Calculated properties

HSE03 gives the (10-10) facet of WZ indium(III) phosphide (14.5 Å thick film) an ionisation energy of 5.42 eV. In experiments on InP (F-43m), the ionisation energy is 5.7 eV (photoemission threshold).

DFT (LDA) gives a 2D slab of monoclinic Hf3ZrS4Se4 (Pm) (1 layer thick) an ionisation energy of 5.97 eV.

HSE06@PBE predicts that a 2D slab of CdI2-type hafnium diselenide (4-layer slab) has an ionisation energy of 5.86 eV.

TPSS predicts that the (110) surface of chalcopyrite MgSiN2 (I-42d) (8.2 Å film) has an ionisation energy of 5.29 eV.

PBE+D3 predicts that the (10-10) facet of zincite (zinc(II) oxide) (5.6 Å thick film) has an ionisation energy of 6.03 eV. When it is measured, the ionisation energy is 7.82 eV ((10-10) face).

DFT-r2SCAN predicts that a 2D slab of hexagonal indium monotelluride (P63/mmc) (3-layer slab) has an ionisation energy of 5.11 eV.

PBEsol+D3(BJ) predicts that the (010) facet of orthorhombic aluminum monoxycarbide (Ima2) (7.8 Å thick film) has an ionisation energy of 4.22 eV.

DFT-PBE gives the (110) surface of antifluorite Li2Se (Fm-3m) (8.5 Å film) an ionisation energy of 5.26 eV.

DFT (LDA) gives the (001) facet of triclinic Pb2SeTe (P-1) (21.8 Å thick film) an ionisation energy of 4.20 eV.

DFT-PBE gives the (100) facet of orthorhombic NaBiSSe (Pmn21) (4.2 Å thick film) an ionisation energy of 4.40 eV.

revPBE gives a 2D slab of MoWS2Se2 (remark: doubtful) an ionisation energy of 5.73 eV.

DFT-HSE06 predicts that the (11-20) facet of hexagonal lanthanum copper oxysulfide (P-6m2) (4.0 Å thick film) has an ionisation energy of 4.73 eV.

DFT-PBE gives the (11-20) facet of rhombohedral Ga2NAs (R3m) (5.4 Å thick film) an ionisation energy of 4.90 eV.

DFT-HSE06 predicts that the (11-20) facet of rhombohedral Mg5S3Se2 (R3m) (8.2 Å thick film) has an ionisation energy of 6.98 eV.

HSE06@PBE gives a 2D slab of β-gallium(II) sulfide (3-layer slab) an ionisation energy of 6.33 eV. Measurements on GaS (P63/mmc) find an ionisation energy of 6.5 eV (ultraviolet photoemission in ultrahigh vacuum).

DFT-HSE06 gives a 2D slab of 3R-molybdenum(IV) sulfide (1 layer thick) (remark: doubtful: the step to a band edge, which was taken from another method's bands, may not hold here) an ionisation energy of 6.35 eV. Experimentally, MoS2 (2H monolayer, P63/mmc) has an ionisation energy of 6.02 eV (monolayer, UPS).